Benchmark for KNaNbOF5 (Pna21)

### Volume
| source | value | notes |
|---|---|---|
| r²SCAN | 15.75 Å³/atom | calculated |
| measured | 15.75 Å³/atom | 153 K, diffraction |